First-principles data

Calculations on Pb4GeSn3 (Cmm2) (+1.2% uniaxial strain along [001]) with DFT (PBEsol) (remark: without LO-TO splitting) yield a top zone-centre optical mode of 187 1/cm.
Calculations on Ti2Ni3Al (P4/mmm) with HISS (remark: without LO-TO splitting) yield a top zone-centre optical mode of 313 1/cm.
Calculations on CaPtPb2O6 (Cmmm) (at a pressure of 2.5 GPa) with r2SCAN meta-GGA (remark: without LO-TO splitting) yield a top zone-centre optical mode of 630 1/cm.
Calculations on ZrAgNi4 (F-43m) with MACE-MPA-0 (machine-learned potential) (remark: without LO-TO splitting) yield a top zone-centre optical mode of 301 1/cm.
Calculations on InGa3P3Sb (P3m1) (+1.6% (11-20) biaxial strain) with PET-OMat-S (machine-learned potential) (remark: without LO-TO splitting) yield a top zone-centre optical mode of 336 1/cm.
Calculations on NiAs-type TiS with r2SCAN meta-GGA (remark: without LO-TO splitting) yield a top zone-centre optical mode of 346 1/cm.
With PET-OMAD-S (machine-learned potential), we obtain for ReIr5 (Cmmm) (+3% (001) biaxial strain, out-of-plane dimension fixed) (remark: without LO-TO splitting) a top zone-centre optical mode of 180 1/cm.
With PET-OMat-S (machine-learned potential), we obtain for TaRuIrCu (Pmmm) (remark: without LO-TO splitting) a top zone-centre optical mode of 211 1/cm.
With r2SCAN meta-GGA, we obtain for Al3PAsSb (Cm) (at a pressure of 1 GPa) (remark: without LO-TO splitting) a top zone-centre optical mode of 425 1/cm.
With DFT (PBEsol), we obtain for CsKHgF6 (P3m1) (remark: without LO-TO splitting) a top zone-centre optical mode of 444 1/cm.
With MACE-MPA-0 (machine-learned potential), we obtain for HfZrGeN (P-6m2) (remark: without LO-TO splitting) a top zone-centre optical mode of 405 1/cm.
Calculations on Heusler Co2MnTi (Fm-3m) with r2SCAN meta-GGA (remark: doubtful; without LO-TO splitting) yield a top zone-centre optical mode of 260 1/cm.
Calculations on InAuSb2 (P-4m2) with r2SCAN meta-GGA (remark: without LO-TO splitting) yield a top zone-centre optical mode of 187 1/cm.
With HISS, we obtain for LaAl2Si2 (P-3m1) (+2% (0001) biaxial strain) (remark: without LO-TO splitting) a top zone-centre optical mode of 363 1/cm.
With PET-OMat-S (machine-learned potential), we obtain for LaAuZn2Al (Imm2) (remark: without LO-TO splitting) a top zone-centre optical mode of 234 1/cm.
With HSE03, we obtain for B2 CoAl (Pm-3m) (remark: without LO-TO splitting) a top zone-centre optical mode of 340 1/cm.
With DFT-LDA, we obtain for TiRuNiAl (F-43m) (remark: without LO-TO splitting) a top zone-centre optical mode of 333 1/cm.
Measurements on unstrained ZnTe (F-43m) find a highest zone-centre phonon of 176.8 cm⁻¹ (inelastic neutron scattering at room temperature). With bond-order (force field), we obtain for ZnTe (P6422) (+2.25% shear, axes [0001] and [1-100]) (remark: doubtful: it relaxed to a cell whose proportions differ from the given one's by over 8%; without LO-TO splitting) a top zone-centre optical mode of 252 1/cm.
With DFT (PBEsol), we obtain for Rh3Cu6InSn2 (C2/m) (+3% shear, axes [010] and [100]) (remark: without LO-TO splitting) a top zone-centre optical mode of 239 1/cm.
Calculations on Ba5Sb4O15 (P-3m1) with PET-MAD-S 1.6+D3(BJ) (machine-learned potential) (remark: without LO-TO splitting) yield a top zone-centre optical mode of 760 1/cm.
With HSE06 hybrid DFT, we obtain for Cd2SnGeP4 (I-4) (+2.4% (100) biaxial strain) (remark: without LO-TO splitting) a top zone-centre optical mode of 363 1/cm.
With PET-OMat-S (machine-learned potential), we obtain for NiCu2Pt (P4/mmm) (remark: without LO-TO splitting) a top zone-centre optical mode of 237 1/cm.
With PET-OMat-S (machine-learned potential), we obtain for YInSc2Te2 (P4mm) (remark: without LO-TO splitting) a top zone-centre optical mode of 246 1/cm.
Calculations on PtCo3Si4 (R3) with r2SCAN meta-GGA (remark: without LO-TO splitting) yield a top zone-centre optical mode of 407 1/cm.
Calculations on ordered Hf2In0.5Al0.5 (P-6m2) with r2SCAN meta-GGA (remark: without LO-TO splitting) yield a top zone-centre optical mode of 277 1/cm.
Calculations on ZrCuSn (P63mc) with DFT-LDA (remark: without LO-TO splitting) yield a top zone-centre optical mode of 230 1/cm.
As measured, InN (F-43m) has a highest zone-centre phonon of 457 cm⁻¹ (film, Raman scattering). Calculations on rock-salt InN (Fm-3m) (-1% uniaxial strain along [111]) with HSE06 hybrid DFT (remark: without LO-TO splitting) yield a top zone-centre optical mode of 286 1/cm.
With PET-OMAD-S (machine-learned potential), we obtain for CaAuZn2Si (I4mm) (uniaxial ε_[100] = -3.6%, ε⊥ = 0) (remark: without LO-TO splitting) a top zone-centre optical mode of 359 1/cm.
With DFT-LDA, we obtain for Cd5SSe4 (R3m) (remark: without LO-TO splitting) a top zone-centre optical mode of 293 1/cm.
With r2SCAN meta-GGA, we obtain for Sb2GaP3 (R3) (remark: without LO-TO splitting) a top zone-centre optical mode of 306 1/cm.
With PET-OMat-S (machine-learned potential), we obtain for Ti2WRu (Fm-3m) (remark: without LO-TO splitting) a top zone-centre optical mode of 264 1/cm.
With GFN1-xTB (tight binding), we obtain for CTi2 (P-3m1) (remark: without LO-TO splitting) a top zone-centre optical mode of 442 1/cm.